First-principles data

[r²SCAN] rocksalt TiN (space group Fm3̄m): volume = 9.5 Å³ per atom [experimental value: volume = 9.49 Å³/atom (diffraction)]
[r²SCAN] GdAu₃O₆ (space group C2/c): energy of formation = -1.10 eV per atom